DFT results

compound	space group	functional	remark	result	lab value
Li<sub>4</sub>CuZnO<sub>4</sub>	Imm2	r2SCAN	-	largest atomic moment 0.64 μB; magnetisation 0.00 T; lead of parallel spins over the best other order -5 meV per magnetic atom	-
LiMnIO<sub>6</sub>	R-3	r2SCAN	-	largest atomic moment 2.45 μB; magnetisation 0.00 T; lead of parallel spins over the best other order -5 meV per magnetic atom	-
Cs<sub>3</sub>Mn<sub>2</sub>AuO<sub>4</sub>	Pmna	r2SCAN	-	largest atomic moment 2.97 μB; magnetisation 0.00 T; lead of parallel spins over the best other order -128 meV per magnetic atom	-
ZnMoCl4	Cm	r²SCAN+U+rVV10	-	largest atomic moment 2.55 μB; magnetisation 0.00 T; lead of parallel spins over the best other order -535 meV per magnetic atom	-
gamma-iron orthosilicate	-	HSE06	-	largest atomic moment 3.50 μB; magnetisation 0.00 T; lead of parallel spins over the best other order -5 meV per magnetic atom	Fe2SiO4 (Pnma): ordered moment = 4.41 μB (single crystal, for Fe, single-crystal neutron diffraction)
Na2FeCuAs2	Ibam	r2SCAN	-	largest atomic moment 3.08 μB; magnetisation 0.00 T; size of the spin polarisation at Fermi level 0.0 %; lead of parallel spins over the best other order -218 meV per magnetic atom	-
NaMn<sub>3</sub>AsTe<sub>2</sub>	P2<sub>1</sub>/m	r2SCAN	-	largest atomic moment 4.07 μB; magnetisation 0.00 T; lead of parallel spins over the best other order -374 meV per magnetic atom	-
Lu<sub>4</sub>Cu<sub>3</sub>ZnO<sub>12</sub>	Pm	r2SCAN	the magnetic order is undecided	largest atomic moment 0.18 μB; magnetisation 0.05 T; size of the spin polarisation at Fermi level 3 %; lead of parallel spins over the best other order 0.0 meV per magnetic atom	-
AgMnSbO6	P312	PBE	-	largest atomic moment 1.87 μB; magnetisation 0.14 T; size of the spin polarisation at Fermi level 62 %; lead of parallel spins over the best other order 38 meV per magnetic atom	-
Yb<sub>3</sub>O<sub>4</sub>Cl	P4/mmm	r2SCAN	the magnetic order is undecided	largest atomic moment 0.93 μB; magnetisation 0.28 T	-
MnFe(BO<sub>3</sub>)(CO<sub>3</sub>)	P2/c	r²SCAN+U	-	largest atomic moment 4.20 μB; magnetisation 0.00 T; lead of parallel spins over the best other order -78 meV per magnetic atom	-
Cu<sub>4</sub>Mn<sub>5</sub>F<sub>18</sub>	C2	r2SCAN	-	largest atomic moment 4.10 μB; magnetisation 0.75 T; lead of parallel spins over the best other order -13 meV per magnetic atom	-
Sr<sub>2</sub>FeNbO<sub>6</sub> (strontium iron niobate)	Cmmm	r²SCAN+U	-	largest atomic moment 3.92 μB; magnetisation 0.00 T; lead of parallel spins over the best other order -181 meV per magnetic atom	-
AlCrO<sub>2</sub>	R-3m	r2SCAN	-	largest atomic moment 2.87 μB; magnetisation 0.00 T; size of the spin polarisation at Fermi level 0.0 %; lead of parallel spins over the best other order -429 meV per magnetic atom	-
K<sub>2</sub>NaMoF<sub>6</sub>	Fm-3m	PBE	-	largest atomic moment 1.68 μB; magnetisation 0.00 T; lead of parallel spins over the best other order -1 meV per magnetic atom	-
Mn<sub>3</sub>GaN (manganese gallium nitride)	P4/mmm	r2SCAN	-	largest atomic moment 3.43 μB; magnetisation 0.00 T; size of the spin polarisation at Fermi level 0.0 %; lead of parallel spins over the best other order -158 meV per magnetic atom	Mn3GaN (cubic, Pm-3m): ordered moment = 2.34 μB (for Mn, 4.2 K)